DFT results

Formula; Space group; Functional; Calculated E_gap [eV]; observed
Zn4Pd4La3; Immm, orthorhombic; PBEsol; 0.00; -
monoclinic GeAs; -; DD-r²SCANH with spin-orbit coupling; 1.02; band gap 0.8 eV (monoclinic layered, single crystal, 77 K, scanning tunnelling spectroscopy)
hexagonal Mg3BN3; -; GW (G0W0 from r²SCAN); 3.29; -
ZrMgO3; R-3, rhombohedral; G0W0 with spin-orbit coupling; 7.02; -
HfTiO4; P21212; HSE06; 4.37; HfTiO4 (orthorhombic, Pbcn): optical gap 3.42 eV (nanostructure, nanocrystalline sputtered film, allowed indirect transition, optical transmission)
CuAgS; Pnma, orthorhombic; HSE06; 1.22; CuAgS (room-temperature orthorhombic (beta), Cmc21): band gap 1.25 eV (powder, 300 K, diffuse reflectance)
Nb3SI4Cl3; P3m1, trigonal; HSE06 with spin-orbit coupling; 1.46; -
Al2GeTe; I-42d, tetragonal; G0W0 with spin-orbit coupling; 1.69; -
Ca8Y7Bi8RhSe32; C2/m; HSEsol; 1.27; -
CrGaO3; C2/c, monoclinic; HSE06; 4.66; -
Ta12CuAg3O32; P222, orthorhombic; HSE06; 2.82; -
BiLa3O6; Ia-3, cubic; r2SCAN; 2.82; -